Calculations on Si2GeSn [R3m] (ε_biax = -3.6% in the (0001) plane, all other strains zero) with PBEsol yield a computed band gap of 0.00 eV.
With PBE+D3(BJ), we obtain for TiSSe [P3m1] a bulk modulus of 42 GPa.
Calculations on Pb2HfSnO6 [P4/mmm] (in the unit cell of Pb2TiSnO6) with PBEsol yield a computed band gap of 2.49 eV.
Calculations on Ca2CdZnS4 [P4/mmm] with PBE yield a bulk modulus of 63 GPa.
Calculations on 2H-SnS2 [P-3m1] (-2.4% biaxial strain in the (0001) plane) with PBE+D3(BJ) yield a volume of 21.9 Å³/atom.
Calculations on PtNi3Si4 [P2_1] ([001] axis strained by +4.5%, remaining dimensions unchanged) with PBE yield a density of states within about 0.4 eV of the Fermi level of 0.311 states/eV per atom and a uniaxial stress, positive in tension of 8.865 GPa.
Calculations on BaAg2As2 [I4/mmm] with PBE yield a volume of 24.1 Å³/atom. Experimentally, BaAg2As2 (I4/mmm) has a volume of 23.02 Å³/atom (295 K, diffraction).
Calculations on KCl with r2SCAN yield a formation energy of -2.22 eV/atom. Experimentally, it has a formation enthalpy of -2.2633 eV/atom (298.15 K).
Calculations on ScB3N4 [P-6m2] with rVV10 yield a density of 2.427 g/cm³, a mean distance to the nearest neighbour of 1.663 Å, a lattice constant a of 2.881 Å, a lattice constant c of 12.70 Å and a mean distance from the Sc site to its 3 nearest neighbours of 1.663 Å.
Calculations on Nb4AsP3 [C2] (under uniaxial strain of -1.2% in the [010] direction) with PET-OMat-S (machine-learned potential) yield an energy relative to the unstrained cell of 1.450 meV/atom and a uniaxial stress, positive in tension of -2.260 GPa.
With r2SCAN, we obtain for alpha-BiB3O6 [C2] a volume of 11.4 Å³/atom. Experiment gives BiB3O6 (C2) a volume of 11.13 Å³/atom (diffraction).
Calculations on Cd6S3Se2Te [Cm] with PET-MAD-S 1.6+D3(BJ) (machine-learned potential) yield a formation energy of -0.75 eV/atom.
Calculations on TiWO4 [Cmmm] (in the unit cell of TiVO4) with HSE06 yield a computed band gap of 0.00 eV.
With HSE06@PBE, we obtain for ZrSnPtSe6 [R3] (ε_biax = +1.6% in the (0001) plane, all other strains zero) a computed band gap of 1.03 eV.
With LDA, we obtain for PdPt2Ni [Pmmm] (under uniaxial strain of -1.2% in the [010] direction) a net magnetic moment of 0.00 μB/atom.
Calculations on Cs2RbNi2F7 [I4/mmm] with r2SCAN yield a largest spin moment on one atom of 1.740 μB.
Calculations on Gd2CuAl12 [P4/nbm] with PBE+U yield a net magnetic moment of 0.00 μB/atom.
With PET-OMat-S (machine-learned potential), we obtain for Ni a volume of 10.8 Å³/atom. As measured, it has a volume of 10.94 Å³/atom (293 K, diffraction).
Calculations on Fe5Pt3Ni2 [P4/mmm] ([100] axis strained by +1.5%, remaining dimensions unchanged) with PBE yield a density of states within about 0.2 eV of the Fermi level of 0.700 states/eV per atom, a spin polarisation near the Fermi level of -52.50 % and a largest spin moment on one atom of 2.932 μB.
With PBE, we obtain for TaZn2 [Fd-3m] (under uniaxial strain of +1% in the [111] direction) a volume of 15.0 Å³/atom.
Calculations on Cd2ZnSe3 [I-4m2] with MACE-MPA-0+D3(BJ) (machine-learned potential) yield a volume of 26.7 Å³/atom.
Calculations on defect chalcopyrite MnGa2S4 with PBEsol yield a formation energy of -0.64 eV/atom.
Calculations on HfZrO4 [P-4m2] (ε_biax = +1.6% in the (001) plane, all other strains zero) with PBE yield an energy relative to the unstrained cell of 9.488 meV/atom and a mean in-plane stress, positive in tension of 8.522 GPa.
Calculations on a sheet of BSb with RPBE yield an electron affinity of 3.97 eV.